## Sc₂Zn₂Sn (space group Cmmm, orthorhombic)
HSE06 hybrid DFT results
remark: without LO-TO splitting
ω_max(Γ): 251 cm^-1

## NbS (niobium(II) sulfide) (space group P6̄m2, hexagonal), +2% biaxial strain in (101̄0), no Poisson relaxation
SevenNet-0 (machine-learned potential) results
remark: without LO-TO splitting
ω_max(Γ): 238 cm^-1

## CsRbTe (space group P4/nmm), -1.5% biaxial strain in the (001) plane
PBEsol+D3(BJ)-ATM results
remark: without LO-TO splitting
ω_max(Γ): 95 cm^-1

## SiO₂ (silicon dioxide) (space group P3̄m1, trigonal)
rev-vdW-DF2 results
remark: without LO-TO splitting
ω_max(Γ): 822 cm^-1
lab value: SiO2 (rutile (stishovite), P42/mnm): highest zone-centre phonon 967 cm⁻¹ (Raman scattering)

## FrGe2F5 (space group I4/mmm)
r2SCAN meta-GGA results
remark: without LO-TO splitting
ω_max(Γ): 253 cm^-1

## Sc₃GaO (space group Pm3̄m, cubic)
MACE-MPA-0 (machine-learned potential) results
remark: without LO-TO splitting
ω_max(Γ): 433 cm^-1

## Au2SnSb (space group R-3m), +1.5% biaxial strain in the (11-20) plane, other dimensions held
r2SCAN meta-GGA results
remark: without LO-TO splitting
ω_max(Γ): 107 cm^-1

## LuScAl₄S₈ (space group C2/m, monoclinic)
PET-MAD-S 1.6 (machine-learned potential) results
remark: without LO-TO splitting
ω_max(Γ): 377 cm^-1

## Sc₃PtO (space group Pm3̄m, cubic)
DFT (PBEsol) results
remark: without LO-TO splitting
ω_max(Γ): 506 cm^-1

## AgIn₅ (space group P4/mmm, tetragonal)
PET-OMAD-S (machine-learned potential) results
remark: without LO-TO splitting
ω_max(Γ): 116 cm^-1

## pseudocubic Si₃P₄ (space group P4̄3m, cubic)
DFT (PBEsol) results
remark: without LO-TO splitting
ω_max(Γ): 506 cm^-1
lab value: Si3P4 (P-43m): highest zone-centre phonon 494 cm⁻¹ (nanostructure, infrared absorption)

## Nb₅In₃ (space group Cmmm, orthorhombic)
HSE06 hybrid DFT results
remark: without LO-TO splitting
ω_max(Γ): 247 cm^-1

## Na₂HgTe₂ (space group I4/mmm, tetragonal)
PBEsol+D3(BJ) results
remark: without LO-TO splitting
ω_max(Γ): 213 cm^-1

## ZrMn₂O₆ (space group P3̄1m, trigonal), P = 5 GPa
MACE-MPA-0 (machine-learned potential) results
remark: not the ground state; without LO-TO splitting
ω_max(Γ): 706 cm^-1

## CdZnSe₂ (space group Pmc2₁, orthorhombic)
HSE06 hybrid DFT results
remark: without LO-TO splitting
ω_max(Γ): 210 cm^-1

## TiW₃ (space group Immm, orthorhombic)
HSE06 hybrid DFT results
remark: without LO-TO splitting
ω_max(Γ): 306 cm^-1

## NiPtCuAl (space group Pmmm), on the lattice of AgPtCuAl
DFT (PBEsol) results
remark: without LO-TO splitting
ω_max(Γ): 227 cm^-1

## BaSr₃O₄ (space group Pm3̄m, cubic)
HSE06 hybrid DFT results
remark: without LO-TO splitting
ω_max(Γ): 303 cm^-1

## MgY3N (space group Pm-3m), -1.5% biaxial strain in the (001) plane
DFT (PBEsol) results
remark: without LO-TO splitting
ω_max(Γ): 381 cm^-1

## Ba₂GaTaO₆ (space group Fm3̄m, cubic)
r2SCAN meta-GGA results
remark: without LO-TO splitting
ω_max(Γ): 790 cm^-1

## KBr₂ (space group C2/m, monoclinic), +4.5% biaxial strain in (100), no Poisson relaxation
r2SCAN meta-GGA results
remark: without LO-TO splitting
ω_max(Γ): 192 cm^-1

## Ga₂TeSe (space group P6̄m2, hexagonal)
r2SCAN+D3(BJ) results
remark: without LO-TO splitting
ω_max(Γ): 299 cm^-1

## Ta₂NbWRu₂ (space group Cmmm, orthorhombic)
r2SCAN meta-GGA results
remark: without LO-TO splitting
ω_max(Γ): 239 cm^-1

## Al₂TaC₃ (space group P3̄m1, trigonal), under biaxial strain of -1% in the (101̄0) plane
DFT (PBEsol) results
remark: without LO-TO splitting
ω_max(Γ): 679 cm^-1

## tetragonal perovskite potassium niobium oxide, uniaxial strain ε = +1% along [001]
r2SCAN meta-GGA results
remark: without LO-TO splitting
ω_max(Γ): 636 cm^-1
lab value: unstrained KNbO3 (orthorhombic perovskite, Amm2): highest zone-centre phonon 600 cm⁻¹ (ceramic, 300 K, Raman)

## Te₂Se (space group P6₃mc, hexagonal), P = 1.5 GPa
DFT-LDA results
remark: without LO-TO splitting
ω_max(Γ): 205 cm^-1

## L12 NbIr₃, under biaxial strain of +0.75% in the (001) plane
r2SCAN meta-GGA results
remark: without LO-TO splitting
ω_max(Γ): 166 cm^-1

## zincite (zinc(II) oxide), uniaxial strain ∥ [11̄00]: +1%, transverse dimensions constant
optB88-vdW results
remark: without LO-TO splitting
ω_max(Γ): 539 cm^-1
lab value: ZnO (P63mc): highest zone-centre phonon 552 cm⁻¹ (the silent B1 mode, at 10 K, by inelastic neutron scattering, on a single crystal)

## Ti₃O (space group R3̄c, rhombohedral), cell parameters taken from Zr₃O
r2SCAN meta-GGA results
remark: without LO-TO splitting
ω_max(Γ): 304 cm^-1

## Zn₃Hg₃SeTe₅ (space group Pmm2, orthorhombic)
Stillinger-Weber (force field) results
remark: without LO-TO splitting
ω_max(Γ): 291 cm^-1

## Ta₂Mo (space group P4/nmm, tetragonal)
DFT (PBEsol) results
remark: without LO-TO splitting
ω_max(Γ): 244 cm^-1

## NiSn (space group P2₁3, cubic)
PET-MAD-S 1.6 (machine-learned potential) results
remark: without LO-TO splitting
ω_max(Γ): 198 cm^-1